compound & space group & system & functional & remark & result & observed \\
\hline
RhRbS$_{2}$ & R$\bar{3}$m & on the lattice of KRhS2 & HSE06 & - & calculated band-gap energy 2.1 eV & - \\
AlAgS$_{2}$ & R$\bar{3}$m & - & evGW0@r2SCAN & - & calculated lowest direct band-gap energy E$_{dir}$ 3.671 eV & AlAgS2 (I-42d): band gap = 3.13 eV (single crystal, room-temperature gap) \\
ordered AlP$_{0.5}$Sb$_{0.5}$ & P3m1 & -1.5% uniaxial strain along [11-20] & r2SCAN & - & mean transverse normal strain 0.341 % & - \\
VMgGe & P4/nmm & at 2 GPa & PET-MAD-S 1.6 (machine-learned potential) & - & average volume per atom 16 A^3/atom & - \\
AlPd2Ga & Cmcm & - & HSEsol & - & average volume per atom 14 A^3/atom & - \\
NaBa2SbO & P4/mmm & - & PBEsol & - & C$_{44}$ 33.23 GPa; Hill-averaged Poisson ratio 0.223; speed of sound (longitudinal, polycrystalline) 4.000 km/s; v$_{t}$ (polycrystal) 2.388 km/s; Debye temperature from elastic constants 259.5 K & - \\
Ag2In & C2/c & - & r2SCAN & - & formation energy 0.0 eV per atom & - \\
LaGaSe2 & P21/m & - & PET-OMAD-S (machine-learned potential) & without LO-TO splitting & maximum zone-center phonon frequency (no LO-TO splitting) 204 cm^-1 & - \\
GaAgHf & P$\bar{6}$m2 & - & PBEsol & - & density of states within about 0.4 eV of the Fermi energy 0.552 states/eV per atom; Voigt–Reuss–Hill shear modulus 63.29 GPa; aggregate Young's modulus Y (VRH) 163.5 GPa; C$_{11}$ 230.9 GPa; C$_{12}$ 90.73 GPa; C$_{13}$ 92.48 GPa & - \\
Ga$_{3}$P$_{2}$As & I$\bar{4}$m2 & -3% biaxial strain in the (001) plane & r2SCAN & - & (001) out-of-plane strain 2.545 % & - \\
SnTa$_{2}$ & I4/mmm & - & r2SCAN & - & average volume per atom 19 A^3/atom & - \\
Al$_{3}$BPAsSb$_{2}$ & Amm2 & - & PBEsol+D3(BJ)-ATM & doubtful & frequency of the lowest Γ-point optical mode (negative values denote imaginary frequencies) 42.55 cm^-1 & - \\
CaTiB4 & P6/mmm & - & PBEsol & - & (ρλ)_ab 10.48 10⁻¹⁶ Ω m²; out-of-plane (c-axis) ρλ product 18.42 10⁻¹⁶ Ω m²; Hill-averaged Poisson ratio 0.131; speed of sound (longitudinal, polycrystalline) 10.70 km/s; v$_{t}$ (polycrystal) 6.976 km/s; Debye temperature from elastic constants 1057 K & - \\
BiAgO$_{2}$ & P2$_{1}$/m & - & r2SCAN & - & shortest interatomic distance involving Bi 2.145 angstrom & - \\
InGa$_{4}$PBi$_{4}$ & R3m & - & optB88-vdW & doubtful: it includes the strain energy of another functional's geometry & formation energy 0.0 eV per atom & - \\
Zn5S4Te & R3m & - & TASK & - & directional harmonic mean hole mass ⟨1/m$_{h}$*⟩⁻¹ 0.348 m_0 & - \\
RuLaBa$_{2}$O$_{6}$ & R$\bar{3}$ & +1% uniaxial strain along [0001] & PBEsol & not the ground state & average volume per atom 15 A^3/atom & unstrained RuLaBa2O6 (P-1): volume = 15.59 Å³/atom (diffraction) \\
ordered In$_{0.5}$Ga$_{0.5}$At$_{3}$ & C2 & - & vdW-DF-cx & doubtful: it includes the strain energy of another functional's geometry & formation energy -0.4 eV per atom & - \\
La$_{3}$P$_{2}$Se & C2/m & - & optB88-vdW & - & density of states within about 0.4 eV of the Fermi energy 0.362 states/eV per atom & - \\
Ga$_{2}$Hf$_{4}$CN & P$\bar{3}$m1 & - & r2SCAN & - & formation energy -1.0 eV per atom & - \\
AlPd$_{3}$ & R$\bar{3}$m & - & LDA & - & calculated band-gap energy 0.0 eV & - \\
Sn$_{3}$Ti$_{2}$S$_{7}$Se$_{3}$ & P3m1 & +1.5% uniaxial strain along [11-20] & revPBE0 & doubtful: the cells may differ in a second way, such as a distortion that only some of them made, so their differences needn't come from the stated change & calculated band-gap energy 1.6 eV & - \\
SnHfCu & P6$_{3}$mc & - & WC & doubtful: it includes the strain energy of another functional's geometry & formation energy -0.3 eV per atom & - \\
ordered Cd$_{0.6}$Zn$_{0.4}$Te & R3m & - & Stillinger-Weber (force field) & - & frequency of the lowest Γ-point optical mode (negative values denote imaginary frequencies) 29.27 cm^-1 & - \\